C11H9NO2Se (P-1): calculated and measured properties

### Volume
| source | value | notes |
|---|---|---|
| r²SCAN+rVV10 | 10.3 Å³/atom | calculated |
| lab | 10.81 Å³/atom | 123 K, diffraction |